| Formula | Symmetry | Case | Theory | Remark | ω_max(Γ) [cm⁻¹] | experimental value |
|---|---|---|---|---|---|---|
| cubic PdIn | #221 | +3% biaxial strain in the (001) plane, other dimensions held | PET-MAD-S 1.6 (machine-learned potential) | without LO-TO splitting | 112 | - |
| tetragonal CuO | #131 | +1.5% biaxial strain in the (001) plane | PET-OMAD-S (machine-learned potential) | without LO-TO splitting | 534 | unstrained CuO (monoclinic (tenorite), C2/c): highest zone-centre phonon 625 cm⁻¹ (powder, 300 K, Raman spectroscopy) |
| hexagonal Ge3Si | #187 | - | Tersoff (force field) | without LO-TO splitting | 498 | - |
| L12 Pd3Fe | - | - | EAM (force field) | without LO-TO splitting | 227 | - |
| hexagonal diamond Si | P63/mmc | -2.25% biaxial strain in the (0001) plane | DFT (PBEsol) | without LO-TO splitting | 524 | unstrained Si (4-layer polytype, P63/mmc): highest zone-centre phonon 516 cm⁻¹ (powder, Raman at room temperature) |
| cassiterite (SnO2) | - | -2% biaxial strain in the (110) plane | AM05 | without LO-TO splitting | 788 | unstrained SnO2 (rutile, P42/mnm): highest zone-centre phonon 779.2 cm⁻¹ (powder, Raman) |
| Hf2Rh | I4/mcm | - | BLYP | without LO-TO splitting | 202 | - |
| LaCuOS | P4/nmm | - | AM05 | without LO-TO splitting | 464 | - |
| cubic BaCaHf2O6 | #225 | - | MACE-MPA-0 (machine-learned potential) | without LO-TO splitting | 818 | - |
| trigonal InGaAs2 | #156 | -1% biaxial strain in the (0001) plane | DFT (PBEsol) | without LO-TO splitting | 251 | - |
| rhombohedral In2PSb | #160 | at 8 GPa | DFT-LDA | without LO-TO splitting | 347 | - |
| orthorhombic Li2AgSb | #63 | +2.4% biaxial strain in the (001) plane, other dimensions held | PET-MAD-S 1.6 (machine-learned potential) | without LO-TO splitting | 315 | - |
| Ba2ZnMoO6 | Fm-3m | at 8 GPa | DFT (PBE) | without LO-TO splitting | 786 | Ba2ZnMoO6 (Fm-3m) at ambient pressure: highest zone-centre phonon 785 cm⁻¹ (powder, Raman) |
| SnF2 | P41212 | - | DFT (PBE) | without LO-TO splitting | 414 | - |
| MoSSe | - | two-dimensional structure, +2% biaxial strain in its plane | GFN1-xTB (tight binding) | without LO-TO splitting | 367 | - |
| tetragonal NaBiTe2 | #141 | - | MACE-MPA-0 (machine-learned potential) | without LO-TO splitting | 129 | - |
| monoclinic Sr4ScNbO8 | #12 | - | SevenNet-l3i5 (machine-learned potential) | without LO-TO splitting | 751 | - |
| orthorhombic ZrGe2SiO8 | #65 | - | DFT (PBEsol) | without LO-TO splitting | 841 | - |
| GaAlPSb | Pmm2 | - | r2SCAN meta-GGA | without LO-TO splitting | 398 | - |
| Ge2HfSnO6 | P4/mmm | - | MACE-MPA-0 (machine-learned potential) | without LO-TO splitting | 805 | - |
| tetragonal VWO4 | #119 | - | DFT (PBEsol) | without LO-TO splitting | 686 | - |
| wurtzite AlSb | P63mc | -0.75% biaxial strain in the (10-10) plane | PET-MAD-S 1.6+D3(BJ) (machine-learned potential) | without LO-TO splitting | 335 | unstrained AlSb (F-43m): highest zone-centre phonon 319 cm⁻¹ (infrared reststrahlen reflectivity) |
| Ga3AlN4 | Amm2 | +2% uniaxial strain along [010], other dimensions held | DFT (PBEsol) | without LO-TO splitting | 673 | - |
| tetragonal ZnFeO2 | #123 | - | MACE-MPA-0 (machine-learned potential) | without LO-TO splitting | 592 | - |